First-principles data

ordered In0.5Al0.5S (No. 12) was studied in r²SCAN, where its E_form equals -0.91 eV atom⁻¹.
Within r²SCAN, Li4CrO4 (No. 63) is found to have a density ρ of 2.77 g/cm³, a formation energy ΔE_cp relative to the most competing phases of 14 meV/atom and a cohesion energy of 4.52 eV atom⁻¹.
TlBiO2Br (No. 123) was studied in r2SCAN+rVV10, where its K_0 equals 60 GPa.
Within r2SCAN+rVV10, RbNb3O2N4 (No. 2) is found to have a modulus of rigidity (G) of 32 GPa and an elastic modulus of 83 GPa.
wurtzite-derived Zn3MoN4 was studied in r2SCAN+rVV10, where its density ρ equals 6.03 g/cm³, its formation energy ΔE_cp relative to the most competing phases equals -115 meV/atom and its cohesion energy equals 4.17 eV atom⁻¹.
Within r²SCAN, GdLuSc2Al4 (No. 123) is found to have a max. atomic moment of 7.26 μB, a J_s of 0.50 T, an abs(P(E_F)) of 13 % and an energetic preference for ferromagnetism over the lowest-lying alternative ordering of 2 meV per magnetic atom.
Na3Li5Fe4O12 (C2/m) was studied in r2SCAN+U, where its density ρ equals 3.83 g/cm³ and its formation energy ΔE_cp relative to the most competing phases equals 1 meV/atom.
Sm3Tl5 (Cmcm) was studied in PBE, where its E_form equals -0.35 eV atom⁻¹.
Pb2CdO2Br2 (No. 12) was studied in HSE06, where its computed bandgap energy equals 3.09 eV.
MgO (Fm-3m) was studied in the RPA on formation and cohesion (on PBEsol's orbitals), where its formation energy from exact exchange plus RPA correlation (EXX+RPA) equals -3.02 eV atom⁻¹ and its cohesive energy E_coh from ACFDT-RPA equals 4.90 eV atom⁻¹. Experimentally, it has a formation enthalpy of -601 kJ/mol (298 K) and a cohesive energy of 5.13 eV per atom (rocksalt).
YPd2Pt (No. 131) was studied in r²SCAN, where its E_form equals -0.95 eV atom⁻¹.
TaCo3 (No. 166) was studied in PBE, where its cell volume per atom equals 12.0 Å³/atom. In experiments on it, the volume is 12.21 Å³/atom (diffraction).
As8P8Te4 (No. 14) was studied in r²SCAN, where its first-step gravimetric O2 capacity equals 23.6 %.
W2CoB2 (No. 71) was studied in PBE, where its E_form equals -0.46 eV atom⁻¹.
Within PBE, Na9(N3)I8 (No. 71) is found to have an E_form of -1.02 eV atom⁻¹.
AgSnSbSe3 (P3m1) was studied in r2SCAN+rVV10, where its density ρ equals 6.56 g/cm³, its formation energy ΔE_cp relative to the most competing phases equals 36 meV/atom and its cohesion energy equals 3.21 eV atom⁻¹.